We ran PBEsol+D3(BJ) on a neutral Al interstitial in In3AlPAs3 [Pm] (32-atom cell, from the pure elements) (remark: doubtful: it includes the strain energy of another functional's geometry) and found that its formation enthalpy is 2.74 eV.
We ran rev-vdW-DF2 on the (100) face of tetragonal PtPb2 [I4/mcm] (10.5 Å film) and found that its E_vac − E_F is 3.96 eV.
We ran DFT-HSE06 on Zn_Ga (site 4 of 7) in trigonal Ga7AlN6As2 [P3m1] (1 in 21) and found that its N(E) within ~0.4 eV of E_F is 0.065 states/eV per atom.
When NbV7B8 [C2] is calculated with HSE12s (remark: doubtful: it includes the strain energy of another functional's geometry), the enthalpy of mixing ΔH_mix from the I41/amd end members VB and NbB is 38.02 meV atom⁻¹.
We ran DFT-r2SCAN on the (001) face of orthorhombic HfPtPd2 [Cmcm] (6.9 Å film) and found that its mean nearest-neighbour (NN) spacing is 2.726 Å, its distance between the top and bottom atomic planes of the slab is 4.637 Å and its minimum nearest-neighbour distance is 2.680 Å.
When the (11-20) face of rhombohedral MgSn4Te5 [R-3m] (6.6 Å film) is calculated with DFT-r2SCAN, the VBM depth below vacuum is 4.61 eV.
When monoclinic Ga4B3As7 [Cm] is calculated with optB88-vdW, the calculated widest band gap in the vicinity of the Fermi level is 0.361 eV and the calculated gap between the highest occupied and lowest unoccupied levels is 0.361 eV.
When neutral V_Pt (site 1 of 4) in tetragonal Ca2ScPt7P3 [I-4m2] (26-atom cell) is calculated with DFT-r2SCAN, the average outward relaxation of the first-neighbor shell around the defect is -0.003 Å and the largest atomic shift in the host crystal is 0.059 Å.
When VPt3 [P63/mmc] is calculated with DFT-PBEsol, the volume per atom is 14.4 Å^3/atom. Experiment gives VPt3 (Pm-3m) a volume of 14.59 Å³/atom (diffraction).
When monoclinic Mn2Al3Si2 [Cm] is calculated with DFT-PBEsol (remark: without LO-TO splitting), the highest Γ-point phonon frequency is 487 cm⁻¹.
We ran PET-MAD-S 1.6 (machine-learned potential) on rhombohedral ThNF [R-3m] and found that its volume per atom is 15.9 Å^3/atom.
We ran PET-OMat-S (machine-learned potential) on the (100) face of tetragonal CoCu3Al5 [I-4m2] (4.0 Å film) and found that its γ_surf is 0.94 J/m2.
We ran PET-OMat-S (machine-learned potential) on cubic Hf2FeCu [Fm-3m] and found that its formation energy from the elements is -0.21 eV per atom.
When the (0001) face of rhombohedral Ta2Co3Au2 [R-3m] (19.9 Å film) is calculated with BEEF-vdW, the calculated VBM–CBM gap is 0.00 eV.
When tetragonal MgCd4Se5 [I-4] is calculated with BEEF-vdW (remark: doubtful: it includes the strain energy of another functional's geometry), the formation energy from the elements is -0.74 eV per atom.
When InCrO3 [R-3] is calculated with DFT-HSE06, the largest local spin magnetic moment μ_spin is 2.635 Bohr magnetons. Measurements on InCrO3 (Pnma) find an ordered moment of 2.5 μB (for Cr, 1.5 K, neutron powder diffraction).
When the (11-20) surface of NaGdSe2 [R-3m] (8.3 Å film) is calculated with DFT-r2SCAN, the VBM depth below vacuum is 5.02 eV.
When a (010)-oriented film of VMo2 (about 11 Å thick ({110} on the underlying cubic axes), with Nb for the outermost V) is calculated with DFT (LDA), the N(E) within ~0.2 eV of E_F is 0.825 states/eV per atom.
When neutral Ca_La in rhombohedral Ca2LaFeO6 [R-3] (40-atom cell) is calculated with PBEsol+DMFT (remark: not the ground state), the largest persistent d-electron local moment in the paramagnet is 2.901 Bohr magnetons and the largest instantaneous d-electron local moment is 3.165 Bohr magnetons.
We ran PET-MAD-S 1.6 (machine-learned potential) on CdHg3Te4 [Pmn21] and found that its compression modulus is 39 GPa.
When neutral Mg_Sn in tetragonal MgPt6Sn [P4/mmm] (32-atom cell) is calculated with DFT-r2SCAN, the average outward relaxation of the first-neighbor shell around the defect is -0.025 Å and the largest atomic shift in the host crystal is 0.028 Å.
When the (100) face of tetragonal LaZr2Ir2 [I4/mmm] (6.8 Å film) is calculated with optB88-vdW, the E_vac − E_F is 3.92 eV.
We ran DFT-PBEsol on rhombohedral Ta6Zn7 [R-3m] and found that its volume per atom is 15.0 Å^3/atom.
When Na_Ca (20-fold site) in monoclinic CaNi2Ga [C2/m] (1 in 9) is calculated with DFT-r2SCAN, the a-axis length is 9.026 Å, the lattice parameter b is 5.209 Å, the c-axis lattice parameter is 8.345 Å, the mean dopant-site bond length (CN = 20) is 3.150 Å and the volume change per atom is -0.735 %.